With PBE0@PBE, we obtain for a slab cut parallel to the (11-20) plane of PbSrCl4 (approx. thickness: 8 Å, orientation: {110} (parent cubic basis), substitution: Ge for outermost Pb) an EA of 2.41 eV.

With DFT (PBEsol), we obtain for the (001) surface of B20 MnSi (P213) (8.9 Å film) (remark: doubtful: it includes the strain energy of another functional's geometry) a surface energy per unit area of 2.48 J/m^2.

Calculations on MoN (I4/mmm) with PET-OMat-S (machine-learned potential) yield an E_f of -0.27 eV/atom. Experimentally, MoN (phase not stated) has a formation enthalpy of -17 kcal/mol.

Calculations on neutral N_i in NbHfCN (P-6m2, no. 187) (32-atom host supercell) with r2SCAN meta-GGA yield an electronic density of states near the Fermi level (within about 0.4 eV) of 0.189 states/eV per atom.

With RPBE, we obtain for fcc Au a volume per atom of 18.5 A^3/atom. In experiments on it, the volume is 16.96 Å³/atom (diffraction).

With PET-OMat-S (machine-learned potential), we obtain for a (110)-oriented surface of CoOsSb4 (P2/m, no. 10) (5.6 Å thin film) a surface energy per unit area of 0.49 J/m^2.

With GFN1-xTB (tight binding), we obtain for GeSi3C4 (R3m) a theoretical band gap of 2.01 eV.

With DFT (PBE), we obtain for a (010)-oriented surface of Ga2InP3 (Imm2, no. 44) (17.7 Å thin film) an EA of 4.31 eV.

Calculations on neutral H_i in Zr2HfS6 (P-3m1, no. 164) (36-atom host supercell, chemical potentials taken from the elemental phases) with PET-OMat-S (machine-learned potential) yield a ΔEf of 0.62 eV.

Calculations on neutral V_Sn in SnGeO4 (Cmmm, no. 65) (24-atom host supercell) with LAK yield a maximum spin magnetic moment on a single atom of 0.711 μ_B.

With DFT (PBEsol), we obtain for a (11-20)-oriented surface of CoRh (P-6m2, no. 187) (7.9 Å thin film) a work function Φ of 4.53 eV.

Calculations on a (110)-oriented surface of Si2CGe (I-42d, no. 122) (7.0 Å thin film) with DFT (PBEsol) yield a surface energy per unit area of 1.59 J/m^2.